DFT results

Calculations on Ag2Cd (110) (Immm) (9.8 Å thick film) with PET-OMat-S (machine-learned potential) yield a surface energy σ of 0.63 J/m^2.
With rSCAN, we obtain for ReMoS2Te2 (P3m1) a density of electronic states g(E) within roughly 0.4 eV on either side of the Fermi level of 0.401 states/eV per atom.
Calculations on CaInAlO4 (R3m) with PBEsol yield a unit-cell parameter a of 3.376 angstrom, a lattice parameter c of 26.59 angstrom, a theoretical density of 4.668 g/cm³, a mean nearest-neighbour distance of 2.001 angstrom and a smallest interatomic separation of 1.827 angstrom.
With PBE+D3(BJ), we obtain for tetradymite-type Bi2Se2Te a V/N of 29.9 Å³ per atom. In experiments on Bi2Se2Te (R-3m), the volume is 29.43 Å³/atom (diffraction).
Calculations on Ta2Nb2As4SbP3 (Cm) with PBEsol yield a theoretical density of 8.393 g/cm³, a mean nearest-neighbour distance of 2.569 angstrom, a unit-cell parameter a of 9.270 angstrom, a b of 3.349 angstrom, a lattice parameter c of 13.65 angstrom and an interaxial angle β in the conventional cell of 97.51 °.
With PBE, we obtain for the C_N defect (next to 6 Hf) in Hf2Ti3N5 (R-3m) (20% C-doped) a density of electronic states g(E) within roughly 0.4 eV on either side of the Fermi level of 0.372 states/eV per atom.
Calculations on AlB2-type ZrB2 (11-20) (P6/mmm) (9.4 Å thick film) with LDA yield a mean nearest-neighbour distance of 1.988 angstrom, a slab thickness d between the centres of the outermost atoms of 7.946 angstrom and a smallest interatomic separation of 1.693 angstrom.
With PBE, we obtain for a free-standing 2D crystal of W2Se3Te (C2/m) (1-layer) a hole conductivity effective mass (directional harmonic mean) of 0.440 m0.
Calculations on a (001) film of SiO2 (about 7 Å thick, with Se for the outermost O) with PBE yield a calculated bandgap of 2.39 eV.
With EAM (force field), we obtain for CoAl2 (I4/mmm) (remark: doubtful: it relaxed to a cell whose proportions differ from the given one's by over 8%) a lowest zone-centre optic mode frequency (negative when imaginary) of 192.3 cm^-1.
Calculations on InAgTe2 (100) (P-42_1m) (14.7 Å thick film) with r2SCAN yield a valence band maximum below the vacuum level of 5.35 eV.
Calculations on TiSi (010) (Cmmm) (12.4 Å thick film) with LDA (remark: doubtful: it includes the strain energy of another functional's geometry) yield a surface energy σ of 1.51 J/m^2.